{"formula": "ordered Rb0.8K0.2H", "sg": "R-3m", "case": "biaxial ε∥ = -1%, (0001) plane", "xc": "HSE06", "theoretical smallest direct gap [eV]": 3.976}
{"formula": "Sr2AuO2Cl", "sg": "R-3m", "case": "on the lattice of Sr2AuO2Br", "xc": "r2SCAN+D3(BJ)", "theoretical smallest direct gap [eV]": 3.066}
{"formula": "LiCd2AlO4 (lithium cadmium aluminum oxide)", "sg": "I-42m", "xc": "HSE06", "theoretical smallest direct gap [eV]": 2.958}
{"formula": "NaRa2O6Br", "sg": "Fm-3m", "case": "on the lattice of NaRa2O6I", "xc": "HSE06", "theoretical smallest direct gap [eV]": 2.679}
{"formula": "alpha-AlAsO4", "case": "+1.5% biaxial (0001) strain at constant perpendicular cell length", "xc": "HSE06", "theoretical smallest direct gap [eV]": 6.312}
{"formula": "pyrite-type GeN2", "sg": "Pa-3", "xc": "PBEsol", "theoretical smallest direct gap [eV]": 2.883}
{"formula": "LiK2BiCl6", "sg": "R3", "case": "on the lattice of LiAg2BiCl6", "xc": "CAM-B3LYP", "theoretical smallest direct gap [eV]": 7.881}
{"formula": "MgInAlSe4 (magnesium indium aluminum selenide)", "sg": "I-4", "xc": "r2SCAN", "theoretical smallest direct gap [eV]": 2.451}
{"formula": "Cu2MgO4 (copper magnesium oxide)", "sg": "I41/amd", "xc": "PBEsol", "theoretical smallest direct gap [eV]": 0.717}
{"formula": "Ag2ZnO4 (silver zinc oxide)", "sg": "I41/a", "xc": "GW (G0W0 from r2SCAN)", "theoretical smallest direct gap [eV]": 1.935}
{"formula": "black orthorhombic PbCsI3", "case": "biaxial ε∥ = +0.5%, (001) plane", "xc": "optPBE-vdW", "theoretical smallest direct gap [eV]": 2.553}
{"formula": "Mg4GeSe3S2", "sg": "Cm", "xc": "LDA", "theoretical smallest direct gap [eV]": 1.331}
{"formula": "RbBaSb (rubidium barium antimonide)", "sg": "P63/mmc", "xc": "MVS", "theoretical smallest direct gap [eV]": 0.492}
{"formula": "ordered Ga0.5Al0.5Se", "sg": "P-6m2", "xc": "HSE06+D3", "theoretical smallest direct gap [eV]": 2.382}
{"formula": "CuLiAuPSe4", "sg": "I-4", "xc": "r2SCAN", "theoretical smallest direct gap [eV]": 0.693}
{"formula": "TiGeO4", "sg": "P-421m", "xc": "HISS", "theoretical smallest direct gap [eV]": 4.174}
{"formula": "NbAg3Se2Te2", "sg": "Cmm2", "xc": "DD-r2SCANH", "theoretical smallest direct gap [eV]": 2.497}
{"formula": "HfBaAs2O8", "sg": "C2/m", "xc": "r2SCAN", "theoretical smallest direct gap [eV]": 4.941}
{"formula": "Ba3Y4O9 (barium yttrium oxide)", "sg": "R3", "measured": "band gap 5.59 eV (powder, diffuse reflectance)", "xc": "DD-r2SCANH+SOC", "theoretical smallest direct gap [eV]": 5.953}
{"formula": "SnSi7C8", "sg": "P-4m2", "xc": "GFN1-xTB (tight binding)", "theoretical smallest direct gap [eV]": 1.983}
{"formula": "rhombohedral WS2", "case": "biaxial ε∥ = +3%, (0001) plane", "measured": "unstrained WS2 (3R, R3m): smallest direct gap 2.06 eV (77 K, A exciton transition energy, exciton binding not added)", "xc": "HSE06+D3(BJ)", "theoretical smallest direct gap [eV]": 1.911}
{"formula": "Br2ICl", "sg": "C2/m", "case": "biaxial ε∥ = +3%, (001) plane", "xc": "HSE06+D3", "theoretical smallest direct gap [eV]": 2.287, "energy relative to the unstrained cell [meV/atom]": 2.371, "mean in-plane stress, positive in tension [GPa]": 0.357}
{"formula": "Ag2Rb2SeTe", "sg": "P-6m2", "case": "biaxial ε∥ = -3%, (10-10) plane", "xc": "r2SCAN", "theoretical smallest direct gap [eV]": 0.187}
{"formula": "coesite (SiO2)", "sg": "C2/c", "measured": "SiO2 (P42/mnm): optical gap 8.75 eV (single crystal, 290 K, optical absorption threshold)", "xc": "HSE06", "theoretical smallest direct gap [eV]": 7.835}